DFT results

We ran r2SCAN on orthorhombic NiSc₃C₄ (space group Immm, no. 71) and found that its mean phonon frequency (Sc) is 270 cm-1, its mean phonon frequency (Ni) is 234 cm-1 and its mean phonon frequency (C) is 556 cm-1.
When tetragonal NaSbCl₂F₄ (space group P4₂/m, no. 84) is calculated with r2SCAN, the mean phonon frequency (Na) is 163 cm-1, the mean phonon frequency (Sb) is 216 cm-1, the mean phonon frequency (Cl) is 176 cm-1 and the mean phonon frequency (F) is 303 cm-1.
We ran r²SCAN+U+rVV10 on trigonal Sn₂MnI₆ (space group P-31m, no. 162) and found that its mean phonon frequency (Mn) is 113 cm-1, its mean phonon frequency (Sn) is 80 cm-1 and its mean phonon frequency (I) is 71 cm-1.
We ran r²SCAN+rVV10 on hexagonal AuLa₃GeSe₇ (space group P6₃, no. 173) and found that its mean phonon frequency (La) is 104 cm-1, its mean phonon frequency (Au) is 76 cm-1, its mean phonon frequency (Ge) is 203 cm-1 and its mean phonon frequency (Se) is 141 cm-1.
In the lab, Zn2CaSb2 (P-3m1) shows a Debye temperature of 234 K (trigonal CaAl2Si2 type, calorimetric, specific heat). When trigonal Zn₂CaSb₂ (space group P-3m1, no. 164) is calculated with r²SCAN+rVV10, the mean phonon frequency is 124 cm-1, the Debye temperature of the mean phonon frequency is 238 K, the widest phonon gap is 0 cm-1, the zero point energy is 23.0 meV/atom and the isochoric specific heat at 298 K is 0.291 J/(g K).
We ran r²SCAN+U on GaVF6 (space group R-3) and found that its mean phonon frequency (Ga) is 257 cm-1, its mean phonon frequency (V) is 328 cm-1 and its mean phonon frequency (F) is 317 cm-1.
We ran r2SCAN on 6H-perovskite Ir₂TiBa₃O₉ and found that its mean phonon frequency (Ba) is 102 cm-1, its mean phonon frequency (Ti) is 256 cm-1, its mean phonon frequency (Ir) is 190 cm-1 and its mean phonon frequency (O) is 394 cm-1.
We ran r²SCAN+rVV10 on monoclinic LaKGeS₄ (space group P2₁, no. 4) and found that its mean phonon frequency (K) is 98 cm-1, its mean phonon frequency (La) is 105 cm-1, its mean phonon frequency (Ge) is 215 cm-1 and its mean phonon frequency (S) is 227 cm-1.
When LiMnPO4 (space group Cmcm) is calculated with r²SCAN+U, the mean phonon frequency (Li) is 355 cm-1, the mean phonon frequency (Mn) is 187 cm-1, the mean phonon frequency (P) is 640 cm-1 and the mean phonon frequency (O) is 501 cm-1.
When hexagonal AgBaSb (space group P6₃/mmc, no. 194) is calculated with r²SCAN+rVV10, the mean phonon frequency (Ba) is 81 cm-1, the mean phonon frequency (Ag) is 89 cm-1 and the mean phonon frequency (Sb) is 105 cm-1.
We ran r²SCAN+U on triclinic Ba₇CrB₆O₁₈ (space group P-1, no. 2) and found that its mean phonon frequency (Ba) is 99 cm-1, its mean phonon frequency (Cr) is 319 cm-1, its mean phonon frequency (B) is 870 cm-1 and its mean phonon frequency (O) is 446 cm-1.
We ran r2SCAN on γ-Nb4N3 (space group I4/mmm) and found that its mean phonon frequency (Nb) is 178 cm-1 and its mean phonon frequency (N) is 521 cm-1.